With DFT (r2SCAN), we obtain for tetragonal CoBaS2 in P4/nmm an atomic volume of 23.0 A^3/atom. Experiment gives it a volume of 23.32 Å³/atom (diffraction).

With r²SCAN+U, we obtain for Mo5GdO8 in P21/c an atomic volume of 12.7 A^3/atom.

With the RPA on formation and cohesion (on r²SCAN's orbitals), we obtain for AlCo3O6 in R3 an atomisation energy per atom within the random phase approximation (RPA) of 4.78 eV/atom.

Calculations on La2PNSe4 in P21/c with r²SCAN+rVV10 yield an enthalpy of formation of -1.46 eV/atom.

With DFT (r2SCAN), we obtain for the (11-1) face of BaC3P3O9NH10 in P-1 a surface energy σ of 0.35 J m⁻².

Calculations on Mn3Ti3N in Fd-3m with DFT (r2SCAN) yield an enthalpy of formation of -0.66 eV/atom.

Calculations on Al4Be15O21 in Cm (gap: HSE06, wavelength: 150, thickness: 500) with r²SCAN with independent particles and HSE06's gap yield a spread in the absorption edge across light polarizations of 0.02 eV, a linear absorption coefficient at a wavelength of 150 nm of 0.00 per μm, a photovoltaic efficiency limit for an absorber thickness of 500 nm of 0.0 %, a high-frequency dielectric constant ε∞ in the independent-particle approximation of 2.82 and an Abbe number of 102.9.

Calculations on GaSr3Sb3 in C2/m (NSP calculation) with DFT (r2SCAN) yield an enthalpy of formation of -1.01 eV/atom.

Calculations on scandium(III) fluoride (ScF3) in Pnna with hybrid DFT (HSE06) yield a calculated lowest direct bandgap of 8.97 eV.

Calculations on MoCo2LiN4 in I-42m with DFT (r2SCAN) yield a compression modulus of 127 GPa.

Calculations on Y2RuO5 in P21/c with r²SCAN+rVV10 yield an atomic volume of 12.4 A^3/atom.

Calculations on Na4SiTe4 in P-43m with SCAN yield an enthalpy of formation of -0.70 eV/atom.